{"compound": "Ba4NiTaO8", "space_group": "Cmmm", "method": "PBEsol", "largest spin moment on one atom [μB]": 0.808}
{"compound": "Cs₂NiIClBr₂", "space_group": "Pm", "method": "PET-OMat-S (machine-learned potential)", "remark": "without LO-TO splitting", "highest zone-center phonon [cm-1]": 315}
{"compound": "Hg₂Be₄Se₃Te₃", "space_group": "P3m1", "method": "LDA", "remark": "doubtful: it includes the strain energy of another functional's geometry", "formation energy [eV/atom]": -0.33}
{"compound": "delafossite PdCoO₂", "system": "+3% shear deformation between [11̄00] and [0001]", "method": "r2SCAN", "calculated band gap [eV]": 0.00, "experiment": "unstrained PdCoO2 (delafossite, R-3m): band gap = 0 eV (metallic, no gap)"}
{"compound": "Cd3HgS4", "space_group": "R3m", "system": "+3% biaxial strain in the (11-20) plane", "method": "HSE06", "onset of strong absorption (10 per μm) [eV]": 2.887, "reflectance at 589 nm [%]": 19.63, "refractive index at 589 nm": 2.541, "extinction coefficient at 589 nm": 0.328, "refractive index at 193 nm": 2.701, "extinction coefficient at 193 nm": 1.265}
{"compound": "NpZn₃", "space_group": "Pm3̄m", "method": "optPBE-vdW", "remark": "not the ground state", "density of states within about 0.4 eV of the Fermi level [states/eV per atom]": 2.062, "largest spin moment on one atom [μB]": 3.965}
{"compound": "RhCuAl4", "space_group": "C2/m", "method": "HSE12s", "volume [Å³/atom]": 14.1}
{"compound": "stillwellite-type strontium borophosphate", "method": "HSE06", "calculated band gap [eV]": 7.46}